Computed values

Within r2SCAN+rVV10, Ga2Ca6As2Se5 (R3m, rhombohedral) is found to have a bulk modulus of 55 GPa.
MgCu2-type Zn2Zr was studied in r²SCAN, where its bulk modulus equals 113 GPa.
Cr3Al4MnO12 (P-1, triclinic) was studied in r2SCAN+U, where its bulk modulus equals 239 GPa.
TaInMn2O6 (R3, rhombohedral) was studied in r2SCAN+U, where its bulk modulus equals 176 GPa.
Ag2SrGeS4 (I222, orthorhombic) was studied in r2SCAN+rVV10, where its bulk modulus equals 53 GPa.
Zr36SiO36 (Cm, monoclinic) was studied in GGA-PBEsol, where its bulk modulus equals 208 GPa.
Within r2SCAN+rVV10, Bi5Y8Ge3Te24 (Cm, monoclinic) is found to have a bulk modulus of 30 GPa.
Within r2SCAN+rVV10, CsNi9In2Sn5 (P-6m2) is found to have a bulk modulus of 48 GPa.
Within r²SCAN, CdBa2N2 (I4/mmm, tetragonal) is found to have a bulk modulus of 54 GPa.
Within r²SCAN, PtIr (P4/nmm, tetragonal) is found to have a bulk modulus of 315 GPa. When Ir0.5Pt0.5 (fcc solid solution, Fm-3m) is measured, the bulk modulus is 321 GPa (300 K, synchrotron XRD in diamond anvil cell).
Within r²SCAN, Ru2ThGe2 (I4/mmm, tetragonal) is found to have a bulk modulus of 163 GPa.
Within r²SCAN, BeSnB2O6 (R-3, rhombohedral) is found to have a bulk modulus of 187 GPa.
Fe4ZrP12 (Im-3, cubic) was studied in r²SCAN, where its bulk modulus equals 171 GPa.
BeZn7TeSe7 (P3m1, trigonal) was studied in r²SCAN, where its bulk modulus equals 63 GPa.
Sc4GeSe3 (I4/mmm) was studied in r²SCAN, where its bulk modulus equals 85 GPa.
BeMgF4 (Cmcm, orthorhombic) was studied in r2SCAN+rVV10, where its bulk modulus equals 63 GPa.
RhIr4 (I4/m) was studied in GGA-PBEsol, where its bulk modulus equals 371 GPa.
Cr2Th2C3 (C2/m, monoclinic) was studied in GGA-PBEsol, where its bulk modulus equals 166 GPa.
Within r²SCAN, Mo2GeC (P63/mmc, hexagonal) is found to have a bulk modulus of 227 GPa.
Within r²SCAN, Pd9Rh26Nb9 (Cm, monoclinic) is found to have a bulk modulus of 251 GPa.
Bi5ZnTi2Cs (Cmmm, orthorhombic) was studied in r2SCAN+rVV10, where its bulk modulus equals 28 GPa.
silver indium diphosphate (P21/c, monoclinic) was studied in r²SCAN, where its bulk modulus equals 79 GPa.
Hf3Zr5O15 (Fmm2) was studied in r²SCAN, where its bulk modulus equals 194 GPa.
RbNi6In3Sb2 (P-3m1) was studied in GGA-PBEsol, where its bulk modulus equals 40 GPa.